DFT results

1. FeUS3 (#63): HSE06 (remark: doubtful: it relaxed to a cell whose proportions differ from the given one's by over 8%) calculated band gap 1.54 eV
2. baddeleyite-type TaNO, +1.5% shear strain between [001] and [010]: HSE06 calculated band gap 3.17 eV; vs measured: unstrained TaNO (P21/c): band gap 2.4 eV (powder, diffuse reflectance)
3. ScZn3AlO6 (R3m): GW (G0W0@r2SCAN) calculated band gap 4.15 eV
4. SrSb4O6Br2 (#139), -1.5% biaxial strain in the (001) plane: HSE06+D3 calculated band gap 1.41 eV
5. NiCo3 (#187), -0.5% biaxial strain in the (0001) plane: LDA calculated band gap 0.00 eV
6. cubic perovskite strontium ferrate(IV), spins 120° spiral: PBEsol calculated band gap 0.00 eV; vs measured: SrFeO3 (Pm-3m): band gap 0.0 eV (film, ellipsometry)
7. Mg2ZrTiNi4Bi4 (I-4): TASK calculated band gap 0.40 eV
8. NiPtFe3Mn (#6): BLYP calculated band gap 0.00 eV
9. SnK2As2 (#72), +1.6% uniaxial strain along [010], other dimensions held: HSE06 calculated band gap 1.60 eV
10. scheelite-type strontium molybdate(VI) (#88), at 16 GPa: DSH calculated band gap 6.65 eV
11. C4Cl3CoO4Pb (#146): HISS calculated band gap 4.07 eV
12. CTe2 (carbon ditelluride) (#62): mBJ calculated band gap 0.96 eV
13. PdMoNb6 (#139): r²SCAN calculated band gap 0.00 eV
14. BeMnTe2 (I-42d): PBEsol+SOC (remark: not the ground state; doubtful: the gap is so narrow that the bands may be crossed or inverted) calculated band gap 0.12 eV
15. TlAgRb2F6 (#225): WC calculated band gap 0.38 eV
16. scheelite-type yttrium vanadate (#88): r2SCAN0 calculated band gap 5.54 eV; vs measured: YVO4 (I41/amd): band gap 3.5 eV
17. NpSn3 (P4/mmm), +1.5% biaxial strain in the (100) plane, other dimensions held: HSE06 calculated band gap 0.00 eV; vs measured: unstrained NpSn3 (phase not stated): band gap 0 eV (metallic, no gap)
18. MgPd5Ag2 (I4/mmm): HSE06 calculated band gap 0.00 eV
19. C6H18AlCl3N2 (#62), -1% uniaxial strain along [100]: PBEsol+D3(BJ) calculated band gap 5.84 eV
20. C3Cl6 (#2): r2SCAN+D3(BJ) calculated band gap 3.53 eV
21. Sc4PTe4 (#87): MVS calculated band gap 0.00 eV
22. Mo5W2 (#139): HSE06 calculated band gap 0.00 eV
23. MgIn2S4 (magnesium thioindate) (#186): rev-vdW-DF2 calculated band gap 0.49 eV
24. CSe2 (carbon diselenide) (#164): TPSS calculated band gap 0.00 eV
25. NiCuSrP2 (#5): PBEsol calculated band gap 0.00 eV
26. AlCuPd2 (#123), on the lattice of Pd2CuIn: rMS-RPBEl calculated band gap 0.00 eV
27. B2AsN (P-4m2): r²SCAN calculated band gap 0.47 eV
28. AlGaFe (#107), at 2 GPa: PBE0 calculated band gap 1.79 eV
29. NiZrGe (#129), at 15 GPa: HSE06 calculated band gap 0.00 eV
30. IrHf2Si2 (#127): HSE06 calculated band gap 0.00 eV
31. Mo2Re2S3Te5 (P3m1): PBEsol calculated band gap 0.00 eV
32. Ga2AuPdZr2 (#164), P-3m1 order with 25% unlike pairs: MS-PBEl calculated band gap 0.00 eV